Simulation summary

Formula & Symmetry & Case & Method & Remark & Result & observed \\
\hline
cubic perovskite PbSnO$_3$ & - & - & PBE0 & - & calculated band gap 3.9 eV & PbSnO3 (Fd-3m): band gap 2.8 eV (powder, UV-vis diffuse reflectance) \\
Fe2PtPd & Cmmm & on the lattice of Fe2PtNi & PBEsol & - & net moment 1.5 μB/atom & - \\
Sc$_2$Se$_2$Te & - & 2D slab, biaxial strain ε$_∥$ = +3.6% & HSEsol & - & electron affinity 4.4 eV & - \\
PtTe2 & P-3m1 & - & optB86b-vdW & without LO-TO splitting & top optical phonon 165 cm-1 & - \\
MgCd$_2$SnO$_4$ & Amm2 & - & PBE+D3(BJ) & - & calculated smallest direct gap 0.633 eV & - \\
InBNP & P3m1 & - & PBE+D3 & - & volume 14 Å³/atom & - \\
SnGeSi4P8 & Pm & on the lattice of SnGeSi4As8 & PBEsol+D3(BJ) & - & density of states within about 0.4 eV of the Fermi level 0.274 states/eV per atom & - \\
SnGe$_2$SiO$_8$ & P2/m & - & PBEsol & - & calculated band gap 1.7 eV & - \\